According to PBE0@PBE, α-quartz SiO2 in P3221 (+1.6% biaxial strain in the (0001) plane, other dimensions held) has a calculated minimum direct energy gap of 8.519 eV. Experimentally, unstrained SiO2 (P42/mnm) has an optical gap of 8.75 eV (single crystal, 290 K, optical absorption threshold).
According to PET-MAD-S 1.6 (machine-learned potential), CsW2N6 in No. 227 has a compression modulus of 96 GPa.
According to DFT (PBEsol), Ge2HfN4 in No. 9 has an average volume per atom of 12 A^3/atom.
At the DFT (PBEsol) level, PbZnS2 in No. 166 shows a unit-cell edge length a of 3.823 Å, a c lattice constant of 19.30 Å, a density of 6.868 g/cm^3 and a mean nearest-neighbour distance of 2.654 Å.